Computed values

Q: What does r2SCAN meta-GGA give for a neutral Pt vacancy (site 3 of 5) in MnPt14Pd (P4/mmm) (32-atom cell)?
A: The electronic density of states near the Fermi level (within about 0.4 eV) is 1.254 states/eV per atom, the spin polarization near the Fermi level is 3.44 %, the net spin magnetization integrated over the cell is 11.04 μ_B and the highest spin magnetic moment among all atomic sites is 4.201 μ_B.

Task: estimate the HSE06 hybrid DFT result for a Zr_Mg center in MgO₂ (magnesium peroxide) (No. 205) (1-in-8 replacement).
Answer: theoretical maximum bandgap in the neighbourhood of the Fermi energy 3.957 eV and theoretical energy gap between occupied and unoccupied states 3.957 eV
Measurements on MgO2 (Pa-3) find an optical gap of 4.41 eV (nanostructure, UV-Vis absorption).

Task: estimate the r2SCAN meta-GGA result for the (110) face of delta-lithium aluminate (d_slab = 9.6 Å).
Answer: electron affinity 1.58 eV

Task: estimate the DFT (PBEsol) result for a Ti_Y center in Y-Sc-Pt compound YScPt (No. 157) (1-in-9 replacement).
Answer: substitution energy 1.19 eV

Q: What does rev-vdW-DF2 give for a neutral V_Al center (next to 5 Ag and 7 Al) in Ag-Al compound Ag₃Al₅ (No. 10) (Ag-rich case, periodic cell with 32 atoms) (remark: doubtful: it includes the strain energy of another functional's geometry)?
A: The formation energy E_f is 0.73 eV.

Task: estimate the r2SCAN+SOC result for the (100) face of Zr-Ru-Al compound ZrRuAl (No. 63) (d_slab = 4.1 Å).
Answer: electronic density of states near the Fermi level (within about 0.2 eV) 0.845 states/eV per atom

Q: What does vdW-DF2 give for a neutral Pᵢ center in Ba₂P₇Br (No. 11) (40 atoms per supercell)?
A: The theoretical maximum bandgap in the neighbourhood of the Fermi energy is 1.062 eV and the theoretical energy gap between occupied and unoccupied states is 0.000 eV.

Q: What does DFT (PBEsol) give for Si substituting for P (site 5 of 5) in Ga2Al3P5 (Cm) (1 in 15)?
A: The theoretical maximum bandgap in the neighbourhood of the Fermi energy is 1.006 eV and the theoretical energy gap between occupied and unoccupied states is 0.000 eV.

Q: What does r2SCAN meta-GGA give for FePdSb4 (P21/c)?
A: The electronic density of states near the Fermi level (within about 0.4 eV) is 0.572 states/eV per atom.

Q: What does DFT (PBEsol) give for the Ti-Mo-W-Cr compound Ti₄MoWCr₆ (No. 139)?
A: The ΔE_f is 0.03 eV per atom.

Q: What does HSE06 hybrid DFT give for a neutral V_Ir center in Ca-Ir-Ga compound Ca₃Ir₂Ga (No. 167) (24 atoms per supercell)?
A: The electronic density of states near the Fermi level (within about 0.4 eV) is 0.443 states/eV per atom.

Q: What does DFT-LDA give for the (100) face of U-Pb compound UPb₂ (No. 65) (d_slab = 9.0 Å) (remark: doubtful)?
A: The work function Φ is 4.11 eV.

Task: estimate the DFT (PBEsol) result for TaIr2 (Cmmm).
Answer: mean atomic volume 15.1 Å³/atom

Task: estimate the r2SCAN meta-GGA result for Sb substituting for Te in Ca2TeCl2 (P-3m1) (1 in 6) (remark: doubtful: the cells may differ in a second way, such as a distortion that only some of them made, so their differences needn't come from the stated change).
Answer: cell parameter a 4.326 angstrom, c lattice constant 9.086 angstrom and relative change in volume per atom 4.327 %

Q: What does DFT (PBEsol) give for the (100) face of CoPS (cobalt phosphosulfide) (No. 29) (d_slab = 10.7 Å)?
A: The electron affinity is 4.95 eV.

Q: What does DFT (PBEsol) give for a (101) thin film of RbIF (approximately 8 Å thick, indexed in the ordered unit cell, with Na on the outermost Rb sites)?
A: The theoretical E_gap is 1.41 eV.

Q: What does HISS give for a Sn_Bi center in Pt-Pb-Bi compound PtPb₃Bi (No. 136) (1-in-8 replacement)?
A: The electronic density of states near the Fermi level (within about 0.4 eV) is 0.345 states/eV per atom.

Task: estimate the MS-B86bl result for aluminum carbide (Al₂C) (No. 194) (remark: doubtful: it includes the strain energy of another functional's geometry).
Answer: ΔE_f -0.07 eV per atom

Q: What does DFT (PBEsol) give for the (100) face of Mn-Co-Ga compound MnCo₅Ga₂ (No. 139) (d_slab = 6.0 Å)?
A: The net spin moment is 1.17 Bohr magnetons per atom.

Q: What does HSE06 hybrid DFT give for F substituting for O in La4Cu2O (I4/mmm) (1 in 5)?
A: The electronic density of states near the Fermi level (within about 0.4 eV) is 0.668 states/eV per atom.

Task: estimate the DFT-LDA result for a neutral Ca_Rh center in calcium rhodium oxide (CaRh₃O₄) (No. 223) (32 atoms per supercell).
Answer: electronic density of states near the Fermi level (within about 0.4 eV) 0.823 states/eV per atom

Task: estimate the DFT (PBEsol) result for a Zr_Np center in Np-Ir compound NpIr₂ (No. 227) (1-in-8 replacement).
Answer: electronic density of states near the Fermi level (within about 0.4 eV) 1.991 states/eV per atom, spin polarization near the Fermi level 58.70 %, net spin magnetization integrated over the cell 22.35 μ_B and highest spin magnetic moment among all atomic sites 3.117 μ_B

Q: What does HSE06 hybrid DFT give for Au3Ag2 (I4/mmm)?
A: The electronic density of states near the Fermi level (within about 0.4 eV) is 0.212 states/eV per atom.

Task: estimate the DFT (PBEsol) result for the Mg-Rh-Pt compound Mg₅Rh₄Pt (No. 123) (remark: without LO-TO splitting).
Answer: maximum zone-center phonon frequency (no LO-TO splitting) 337 cm-1

Q: What does SevenNet-0 (machine-learned potential) give for a neutral Hf vacancy (next to 6 Te) in HfZrSe2Te2 (P3m1) (48-atom cell, from the pure elements) (remark: doubtful: it includes the strain energy of another functional's geometry)?
A: The formation energy E_f is 2.95 eV.

Q: What does DFT (PBEsol) give for the Cu-Au-Sn compound CuAu₅Sn₄ (No. 79)?
A: The bulk elastic modulus is 100 GPa.

Q: What does MS-B86bl give for CaAuAl (P4/nmm)?
A: The electronic density of states near the Fermi level (within about 0.2 eV) is 0.492 states/eV per atom.

Q: What does HSE06 hybrid DFT give for the (110) face of Ca-Pt-Al compound CaPtAl₄ (No. 63) (d_slab = 4.0 Å) (remark: doubtful)?
A: The electronic density of states near the Fermi level (within about 0.2 eV) is 0.399 states/eV per atom.

Task: estimate the r2SCAN meta-GGA result for V2W3CN4 (Amm2).
Answer: cell parameter a 2.773 angstrom, cell length b 2.839 angstrom and c lattice constant 24.42 angstrom

Task: estimate the HSE06 hybrid DFT result for a (112̄0) thin film of Ba-Rh-Cu compound BaRhCu₂ (approximately 8 Å thick, indexed in the ordered unit cell, with Ag on the outermost Cu sites).
Answer: theoretical E_gap 0.00 eV

Task: estimate the PBEsol+DMFT result for MgZnRhO4 (Imma).
Answer: largest lasting magnetic moment of any d shell in the paramagnetic regime 0.746 μ_B and maximum instantaneous local moment of a d shell 1.391 μ_B

Q: What does DFT (PBEsol) give for the (112̄0) face of InAl₂B₂As₅ (No. 160) (d_slab = 3.8 Å)?
A: The surface energy γ is 0.41 J m⁻².